Q: What does MACE-MPA-0 (machine-learned potential) give for δ-TiH2 (remark: doubtful: the cell is unstable against strain in DFT)?
A: The polycrystalline shear modulus in the Voigt-Reuss-Hill approximation is 64.72 GPa, the Young's modulus E in the Hill approximation is 171.3 GPa, the single-crystal elastic constant C11 is 220.7 GPa, the single-crystal elastic constant C12 is 132.4 GPa, the single-crystal elastic constant C44 is 83.63 GPa and the VRH Poisson's ratio is 0.324.

Task: estimate the DFT (r2SCAN) result for Y3TaO7 [No. 67] (remark: doubtful: it includes the strain energy of another functional's geometry).
Answer: ΔE (vs. C2221 phase) 273.6 meV atom⁻¹

Task: estimate the DFT (LDA) result for Al3N2Sb [No. 156].
Answer: near-Fermi-level density of states (DOS, window half-width ≈ 0.2 eV) 0.201 states/eV per atom

Task: estimate the HSE06@PBE result for Ge3Si3N8 [C2] (+3% biaxial strain in the (001) plane).
Answer: calculated smallest valence-to-conduction band gap at the same k-point 3.962 eV

Task: estimate the hybrid DFT (HSE06) result for In2GaN3 [P3m1].
Answer: calculated smallest valence-to-conduction band gap at the same k-point 0.879 eV

Task: estimate the DFT (LDA) result for SnWO5 [No. 107].
Answer: electron effective mass 1.28 m0

Task: estimate the rev-vdW-DF2 result for ordered CaGa0.5In0.5 [No. 38].
Answer: formation energy per atom -0.48 eV/atom

Q: What does LDA (VWN) give for HgIn [No. 166] (+2.4% biaxial strain in (0001), no Poisson relaxation)?
A: The calculated electronic band gap is 0.00 eV.
Experiment gives unstrained HgIn (R-3m) a band gap of 0 eV (a metal, no gap).

Q: What does PET-OMAD-S (machine-learned potential) give for Mg2CdBiCl3 [No. 123]?
A: The single-crystal elastic constant C44 is 18.62 GPa.

Task: estimate the HSE06@PBE result for an atomically thin sheet of SnCdTe2 (remark: doubtful).
Answer: E_vac − E_VBM 5.37 eV

Q: What does DFT-PBEsol give for TiGe2TaO6 [No. 225]?
A: The volume is 12.0 Å^3/atom.

Q: What does PET-OMat-S (machine-learned potential) give for wurtzite InSb [P63mc] (+1% biaxial strain in the (11-20) plane)?
A: The lowest zone-centre optic mode frequency (negative when imaginary) is 30.38 1/cm.

Task: estimate the DFT-PBE result for ScCu2InO4 [P-3m1].
Answer: volume 13.7 Å^3/atom

Task: estimate the DFT (r2SCAN) result for ordered Hg0.5Zn0.5S [No. 156] ((11-20) biaxial strain, ε = +1%).
Answer: lattice strain perpendicular to the (11-20) planes -1.091 %

Q: What does DFT-PBE give for an atomically thin sheet of Nb2MoWS8 (-0.5% equibiaxial in-plane strain)?
A: The CBM depth below vacuum is 5.81 eV.

Q: What does DFT-PBE give for Zr3CoAl2B [No. 227]?
A: The magnetization M is 0.00 Bohr magnetons per atom.

Task: estimate the HSE06@PBE result for HfSnO4 [No. 88] (under 8 GPa pressure).
Answer: calculated smallest valence-to-conduction band gap at the same k-point 5.148 eV

Q: What does SevenNet-0 (machine-learned potential) give for LaY4As5 [R-3m]?
A: The polycrystalline shear modulus in the Voigt-Reuss-Hill approximation is 33.08 GPa, the Young's modulus E in the Hill approximation is 85.93 GPa, the single-crystal elastic constant C11 is 112.3 GPa, the single-crystal elastic constant C12 is 45.71 GPa, the single-crystal elastic constant C13 is 54.97 GPa and the single-crystal elastic constant C33 is 105.4 GPa.

Task: estimate the PET-OMat-S (machine-learned potential) result for an atomically thin sheet of SnS (+1.6% uniaxial strain along the shortest lattice vector) (remark: without LO-TO splitting).
Answer: top zone-centre optical mode 296 1/cm

Task: estimate the DFT (LDA) result for Ge2SSe [P21/m].
Answer: calculated electronic band gap 0.53 eV
As measured, Ge2SSe (alloy, Pnma) has a band gap of 1.28 eV (optical absorption).

Q: What does DFT-PBEsol give for SnGe4SSe4 [No. 12]?
A: The formation energy per atom is -0.28 eV/atom.

Task: estimate the DFT (r2SCAN) result for orthorhombic Cu2GeSe3 (+1% biaxial strain in (001), no Poisson relaxation).
Answer: near-Fermi-level density of states (DOS, window half-width ≈ 0.2 eV) 0.139 states/eV per atom

Q: What does DFT-PBEsol give for Ta3Nb4N7 [No. 12] (under 3 GPa pressure)?
A: The near-Fermi-level density of states (DOS, window half-width ≈ 0.4 eV) is 0.383 states/eV per atom.

Task: estimate the GFN1-xTB (tight binding) result for Ge3C [No. 12].
Answer: B0 87 GPa

Task: estimate the DFT (r2SCAN) result for cubic K2TeCl6 (under 2 GPa pressure).
Answer: electron effective mass 0.48 m0

Task: estimate the PBE+D3(BJ) result for Sn4S5Se3 [Cm] (Cm order with 50% unlike pairs).
Answer: volume 23.7 Å^3/atom

Q: What does MS2 give for an atomically thin sheet of HfS2 (+2.25% equibiaxial in-plane strain) (remark: without LO-TO splitting)?
A: The top zone-centre optical mode is 317 1/cm.

Task: estimate the DFT-PBEsol result for AgCuS [No. 129] ((100) biaxial strain, ε = +2.4%).
Answer: volume 15.5 Å^3/atom
When unstrained AgCuS (Pmc21) is measured, the volume is 17.58 Å³/atom (13 K, diffraction).

Task: estimate the DFT (LDA) result for Ni4Al2BiSb [No. 6] (+0.5% uniaxial strain parallel to [001]).
Answer: cell length a 5.214 angstrom, b 3.837 angstrom, lattice constant c 5.785 angstrom, mass per unit volume 8.887 g cm⁻³, average nearest-neighbour interatomic distance 2.450 angstrom and shortest bond length from Ni to its first coordination sphere 2.381 angstrom

Task: estimate the PBE0@PBE result for AgAlS2 [P3m1].
Answer: calculated electronic band gap 3.56 eV
In experiments on AgAlS2 (I-42d), the band gap is 3.13 eV (single crystal, room-temperature gap).

Task: estimate the SevenNet-l3i5 (machine-learned potential) result for MnP-type NiSi [Pnma] (at 3 GPa).
Answer: volume 12.0 Å^3/atom
Experiment gives NiSi (Pnma) at ambient pressure a volume of 12.09 Å³/atom (diffraction).

Task: estimate the PBE+U result for CdMnS2 [No. 8].
Answer: maximum atom-resolved spin moment 4.550 μB